DFT results

compound & space group & system & theory & result & expt. \\
\hline
monoclinic gallium(III) selenide & - & - & GW (G0W0@r2SCAN) & theoretical energy gap 2.5 eV & band gap 2.04 eV (β, 77 K, indirect, electroabsorption) \\
lithium magnesium aluminum fluoride (LiMgAlF6) & #3 & species: Li & DFT-r2SCAN & energy released upon reaction with solid Li 1.16 eV/atom; first-stage gravimetric Li uptake capacity 4.0 % & - \\
rubidium molybdenum arsenide (RbMoAs) & #176 & - & DFT-r2SCAN & compression modulus 18 GPa & - \\
beta-tantalum oxynitride & #14 & - & DFT-PBE & average volume per atom 11 Å³/atom & volume 10.76 Å³/atom (diffraction) \\
Cl4O3W2 & #12 & - & r2SCAN+rVV10 & D_calc 5.16 g/cm³; signed distance to the hull of all other phases (positive above) 28 meV atom⁻¹; energy of cohesion 5.06 eV/atom; DOS at EF 0.21 per eV per atom & - \\
CrFeBe4 & F-43m & - & DFT-r2SCAN & average volume per atom 9 Å³/atom & - \\
sodium thiocyanate & #62 & - & DFT-r2SCAN & D_calc 1.79 g/cm³; signed distance to the hull of all other phases (positive above) 60 meV atom⁻¹; energy of cohesion 4.56 eV/atom & density 1.73 g/cm³ \\
tungsten trioxide & #19 & - & DFT-HSE06 & theoretical minimum direct band gap 3.54 eV & WO3 (P21/c): smallest direct gap 3.5 eV (direct optical gap, photoelectrochemical) \\
InAlF4 & C2 & - & DFT-PBE & D_calc 2.59 g/cm³; signed distance to the hull of all other phases (positive above) 50 meV atom⁻¹; energy of cohesion 4.59 eV/atom & - \\
lithium manganese fluoride (Li5Mn3F12) & #2 & - & DFT-r2SCAN & largest atom-resolved magnetic moment 3.97 μ_B; magnetisation μ0M 0.00 T; FM stabilisation energy against the most favourable competing order -4 meV per magnetic atom & - \\
TaBO4 & I-4 & - & DFT-r2SCAN & average volume per atom 18 Å³/atom & TaBO4 (I41/amd): volume 8.82 Å³/atom (diffraction) \\
Gd-Ga compound GdGa2 & #191 & - & DFT-PBE & elastic shear modulus 53 GPa; Young's modulus E 126 GPa & - \\
CrF2O4Re & #1 & - & r2SCAN+U & theoretical energy gap 2.0 eV & - \\
Li2MgSe4Si & #82 & start: r²SCAN & GW (G0W0@r2SCAN) & theoretical energy gap 4.8 eV & - \\
magnesium zinc beryllium telluride (MgZn2BeTe4) & #82 & - & HSEsol & ΔHf -0.6 eV/atom & - \\
gadolinium gold silicide (GdAu6Si2) & #123 & - & DFT-PBE & elastic shear modulus 23.8 GPa; Young's modulus E 67 GPa & - \\